According to r2SCAN+rVV10, MgAg<sub>3</sub>Sn [Cmcm] has a bulk modulus B<sub>0</sub> of 84 GPa.
According to r2SCAN, Sr<sub>2</sub>Ti<sub>6</sub>O<sub>13</sub> [C2/m] has a bulk modulus B<sub>0</sub> of 140 GPa.
According to PBEsol, La<sub>5</sub>Ir<sub>19</sub>P<sub>12</sub> [P-62m] has a bulk modulus B<sub>0</sub> of 228 GPa.
According to r2SCAN+rVV10, CaYO2(O2) [Cm] has a bulk modulus B<sub>0</sub> of 91 GPa.
At the r2SCAN level, BaSeF [C2/m] shows a bulk modulus B<sub>0</sub> of 44 GPa.
According to r2SCAN+rVV10, Zr<sub>3</sub>Cu<sub>4</sub>Ge<sub>2</sub> [P-62m] has a bulk modulus B<sub>0</sub> of 150 GPa.
At the r2SCAN+rVV10 level, Sb<sub>16</sub>Se<sub>21</sub>S<sub>3</sub> [P-1] shows a bulk modulus B<sub>0</sub> of 26 GPa.
At the r2SCAN+D4 level, ZnGe<sub>15</sub>Si<sub>16</sub>S<sub>48</sub> [P1] shows a bulk modulus B<sub>0</sub> of 19 GPa.
According to r2SCAN, Fe<sub>7</sub>Ni<sub>5</sub> [P4/mmm] has a bulk modulus B<sub>0</sub> of 185 GPa.
At the r2SCAN+rVV10 level, Hf<sub>3</sub>Se<sub>4</sub> [P6<sub>3</sub>/m] shows a bulk modulus B<sub>0</sub> of 71 GPa.
According to r2SCAN, CrOF [Pmmn] has a bulk modulus B<sub>0</sub> of 65 GPa.
At the r2SCAN level, Mg<sub>2</sub>SnGeN<sub>4</sub> [Pmn2<sub>1</sub>] shows a bulk modulus B<sub>0</sub> of 148 GPa.
According to r2SCAN, Zr<sub>2</sub>B [I4/m] has a bulk modulus B<sub>0</sub> of 132 GPa.
According to r2SCAN, Ho3Pd7Si4 [C2/m] has a bulk modulus B<sub>0</sub> of 142 GPa.
At the r2SCAN level, ErAuAl<sub>4</sub>Si<sub>2</sub> [R-3m] shows a bulk modulus B<sub>0</sub> of 96 GPa.
At the r2SCAN+U level, rutile ferrous fluoride shows a bulk modulus B<sub>0</sub> of 108 GPa. In experiments on FeF2 (P42/mnm), the bulk modulus is 101 GPa (rutile, ultrasonic).
According to r2SCAN, CoRuO4 [Cmmm] has a bulk modulus B<sub>0</sub> of 273 GPa.
At the r2SCAN level, Nb4GaB [Cmcm] shows a bulk modulus B<sub>0</sub> of 193 GPa.
According to r2SCAN+rVV10, alpha′-gallium sesquisulfide [Cc] has a bulk modulus B<sub>0</sub> of 42 GPa. As measured, Ga2S3 (Cc) has a bulk modulus of 49 GPa (powder, high-pressure X-ray diffraction data of Lai et al.).
At the r2SCAN level, NiFeV<sub>4</sub>O<sub>12</sub> [P2/m] shows a bulk modulus B<sub>0</sub> of 61 GPa.
According to r2SCAN+rVV10, Cu2MgSiS4 [Pmn21] has a bulk modulus B<sub>0</sub> of 83 GPa.
According to r2SCAN+rVV10, cubic lead titanium oxide has a bulk modulus B<sub>0</sub> of 198 GPa. Experimentally, PbTiO3 (tetragonal perovskite, P4mm) has a bulk modulus of 88 GPa (single crystal, Brillouin light scattering).
According to r2SCAN, Nb<sub>2</sub>VC<sub>3</sub> [C2/m] has a bulk modulus B<sub>0</sub> of 282 GPa.
According to r2SCAN, CaZr<sub>3</sub>O [Cmcm] has a bulk modulus B<sub>0</sub> of 65 GPa.
According to r2SCAN, WAl [P4/nmm] has a bulk modulus B<sub>0</sub> of 199 GPa.
According to r2SCAN, Ge<sub>2</sub>OsSi<sub>21</sub>O<sub>48</sub> [P1] has a bulk modulus B<sub>0</sub> of 40 GPa.
At the r2SCAN+rVV10 level, ZrNiAl [P-62m] shows a bulk modulus B<sub>0</sub> of 151 GPa.
At the r2SCAN level, tohdite (Al<sub>5</sub>O<sub>7</sub>(OH)) shows a bulk modulus B<sub>0</sub> of 216 GPa.
At the r2SCAN+rVV10 level, RhAl15Bi8As8 [C2] shows a bulk modulus B<sub>0</sub> of 59 GPa.
At the r2SCAN level, Ca<sub>2</sub>Pd<sub>2</sub>Sb [C2/c] shows a bulk modulus B<sub>0</sub> of 70 GPa.
According to r2SCAN+rVV10, Zr<sub>2</sub>Ta<sub>3</sub>Ge<sub>4</sub> [P2<sub>1</sub>/c] has a bulk modulus B<sub>0</sub> of 178 GPa.
According to r2SCAN, TiMo2AlC2 [P63/mmc] has a bulk modulus B<sub>0</sub> of 233 GPa.